Computed values

| crystal | space group | case | method | remark | result | expt. |
|---|---|---|---|---|---|---|
| Hg2SeTe | P3m1, no. 156 | - | PBE | - | cell volume per atom 35 A^3/atom | - |
| 2H-WSe2 | - | - | PBE+D3(BJ) | - | cell volume per atom 20 A^3/atom | volume = 20.15 Å³/atom (diffraction) |
| ScIn2AlN4 | P4mm | - | MS2 | - | computed direct gap E_g,dir 0.938 eV | - |
| InSe | - | ultrathin sheet, under an in-plane biaxial strain of -1.5% | PBE | - | computed direct gap E_g,dir 1.781 eV | - |
| ScInN2 | R-3m | - | PBE | - | computed band-gap energy 1.9 eV | - |
| AgCu2Al | Fm-3m | - | r2SCAN | - | DOS within ~0.2 eV of E_F 0.253 states/eV per atom; Fermi velocity averaged over the Fermi surface 13.05 10⁵ m/s | - |
| Zr3HfO8 | R-3m | - | PBEsol | - | lattice parameter a 3.575 Å; lattice parameter c 35.02 Å; density ρ 7.456 g cm⁻³; mean NN distance 2.183 Å; shortest Zr–X distance (X in the first shell) 2.191 Å; maximum distance from Zr to its first-shell neighbors 2.200 Å | - |
| ZrSnSe4 | - | sheet, +3% biaxial strain in its plane | r2SCAN | - | valence band maximum below the vacuum level 6.4 eV | - |
| CSi2 | C2/m | - | PBE | - | cell volume per atom 13 A^3/atom | - |
| Al2O3 | R3m, no. 160 | [0001] axis strained uniaxially by +2.4% | LDA | - | cell volume per atom 9 A^3/atom | unstrained Al2O3 (R-3c): volume = 8.47 Å³/atom (diffraction) |
| In3AlP2As2 | Cm, no. 8 | - | GLLB-SC | - | computed direct gap E_g,dir 1.366 eV | - |
| TiNb2N3 | P-3m1, no. 164 | - | PBEsol | - | DOS within ~0.2 eV of E_F 0.436 states/eV per atom | - |
| TiWO5 | Pmc21 | +2% biaxial strain in the (001) plane | PBE | - | lattice parameter a 3.562 Å; unit cell dimension b 5.685 Å; lattice parameter c 11.85 Å; density ρ 4.313 g cm⁻³; mean NN distance 1.819 Å; shortest W–X distance (X in the first shell) 1.750 Å | - |
| GaAlO3 | Cm, no. 8 | external pressure of 20 GPa | PBE | - | cell volume per atom 9 A^3/atom | - |
| NbWS2Se2 | - | ultrathin sheet, uniaxial strain of +1% parallel to the shortest primitive vector | PBE | doubtful | E_vac − E_F 5.4 eV | - |
| Lu | P6_3/mmc, no. 194 | - | PBEsol+SOC | - | DOS within ~0.2 eV of E_F 1.646 states/eV per atom; Fermi velocity averaged over the Fermi surface 2.908 10⁵ m/s | - |